First-principles data

Task: estimate the LDA result for a sheet of CdH2O2.
Answer: calculated E$_g$^dir 2.366 eV

Q: What does PBE+D3(BJ) give for PbHg$_2$I$_6$ (space group #160) (on the lattice of PbCd2I6)?
A: The calculated E$_g$^dir is 1.361 eV.

Q: What does HSE06 give for SiGe$_7$ (space group #215) (-0.8% biaxial strain in the (111) plane)?
A: The calculated E$_g$^dir is 1.057 eV.

Task: estimate the PW91 result for Sc3Al2N5 (space group R-3m) (-4.5% biaxial strain in the (0001) plane, other dimensions held) (remark: doubtful: the gap is so narrow that the bands may be crossed or inverted).
Answer: calculated E$_g$^dir 0.959 eV

Task: estimate the PBEsol result for SnGeSi$_2$O$_8$ (space group #44) (at 10 GPa).
Answer: calculated E$_g$^dir 2.969 eV

Q: What does r2SCAN give for LiAg3H4F8 (space group R-3m) (at 3 GPa)?
A: The calculated E$_g$^dir is 2.281 eV.

Q: What does PBE0@PBE give for a freestanding sheet of In$_6$Se$_5$S?
A: The calculated E$_g$^dir is 3.212 eV.

In the lab, BaF2 (Fm-3m) shows a smallest direct gap of 11.0 eV (far-UV reflectance).
Q: What does LDA give for cubic barium fluoride (space group #225)?
A: The calculated E$_g$^dir is 6.395 eV.

Experimentally, NiAs2 (β, rammelsbergite, marcasite type, Pnnm) has a band gap of 0.05 eV (ceramic, approximate thermal gap from 400-500 K data, sintered sample, resistivity versus temperature).
Task: estimate the LDA (VWN) result for NiAs$_2$ (nickel diarsenide) (space group #15).
Answer: calculated E$_g$^dir 0.519 eV

Q: What does LAK give for Sn2TeO5 (space group C2/c)?
A: The calculated E$_g$^dir is 1.905 eV.

Task: estimate the PBEsol result for HfZrO$_4$ (HZO) (space group #115) (+6.75% shear strain between [001] and [110]).
Answer: calculated E$_g$^dir 4.338 eV

Experiment gives Si3N4 (γ, spinel, Fd-3m) at ambient pressure a band gap of 5.05 eV (direct).
Task: estimate the r2SCAN result for β-silicon nitride (at 4 GPa).
Answer: calculated E$_g$^dir 5.266 eV

Q: What does vdW-DF-C09 give for MoWS3Se (space group P3m1)?
A: The calculated E$_g$^dir is 1.449 eV.

In the lab, unstrained WMoSe4 (alloy, P63/mmc) shows a smallest direct gap of 1.56 eV (optical absorption at room temperature).
Task: estimate the PBE result for WMoSe4 (space group P-6m2) (+3.6% shear strain between [1-100] and [11-20]).
Answer: calculated E$_g$^dir 1.330 eV

When Al0.5In0.5N (alloy, wurtzite, P63mc) is measured, the optical gap is 2.56 eV (film, sputtered on sapphire, degenerate n-type 10^20-10^21 cm-3, Burstein-Moss shifted).
Task: estimate the PBEsol+D3(BJ) result for InAlN$_2$ (space group #156) (+3% biaxial strain in the (0001) plane).
Answer: calculated E$_g$^dir 0.870 eV

Q: What does r2SCAN give for Ba$_3$Sn$_2$ (space group #96) (+1% uniaxial strain along [001])?
A: The calculated E$_g$^dir is 0.803 eV.

Q: What does PBE0@PBE give for InGaTe$_2$ (space group #187)?
A: The calculated E$_g$^dir is 1.384 eV.

Q: What does HSE06@PBE give for YInGa$_2$N$_4$ (space group #10) (on the lattice of YInAl2N4)?
A: The calculated E$_g$^dir is 1.771 eV.

Task: estimate the HSE06@PBE result for Zr$_2$GeSiO$_8$ (space group #82) (+1% biaxial strain in the (100) plane).
Answer: calculated E$_g$^dir 6.158 eV

Task: estimate the GW (G0W0@PBE) result for YScGaN$_3$ (space group #156) (+2% uniaxial strain along [11-20]).
Answer: calculated E$_g$^dir 2.607 eV

Q: What does r2SCAN give for Cd$_2$HgF$_6$ (space group #164) (+1.5% biaxial strain in the (0001) plane)?
A: The calculated E$_g$^dir is 2.546 eV.

Task: estimate the r2SCAN result for Sc$_2$AsPO$_8$ (space group #119) (+3% uniaxial strain along [100], other dimensions held).
Answer: calculated E$_g$^dir 4.322 eV

Q: What does LDA give for HfSn2S3Se3 (space group P3m1) (remark: doubtful: the gap is so narrow that the bands may be crossed or inverted)?
A: The calculated E$_g$^dir is 0.966 eV.

Task: estimate the PBE result for TiSi2O6 (space group C2) (remark: doubtful).
Answer: calculated E$_g$^dir 4.195 eV

Task: estimate the HSE06@PBE result for K2NaBiF6 (space group P4/mmm) (under an applied pressure of 6 GPa).
Answer: calculated E$_g$^dir 4.278 eV

Q: What does PBE give for HfSnO$_4$ (space group #115) (on the lattice of HfTiO4)?
A: The calculated E$_g$^dir is 2.338 eV.

Task: estimate the PBE+D3(BJ) result for YSbI$_6$ (space group #146).
Answer: calculated E$_g$^dir 2.605 eV

Task: estimate the r2SCAN+D3(BJ) result for SiF4 (space group I4/mmm) (at 2 GPa).
Answer: calculated E$_g$^dir 7.782 eV

Task: estimate the HSE06@PBE result for CaGa$_2$P$_2$ (space group #194) (at 3 GPa).
Answer: calculated E$_g$^dir 1.645 eV

Q: What does HSE06@PBE give for Ba$_2$BiSbO$_6$ (space group #225) (+2% uniaxial strain along [111])?
A: The calculated E$_g$^dir is 3.956 eV.

Q: What does PBE give for SnSi$_3$S$_8$ (space group #5) (+3.6% shear strain between [010] and [001])?
A: The calculated E$_g$^dir is 2.260 eV.

Task: estimate the HSE06@PBE result for Al$_5$InAs$_6$ (space group #8).
Answer: calculated E$_g$^dir 2.276 eV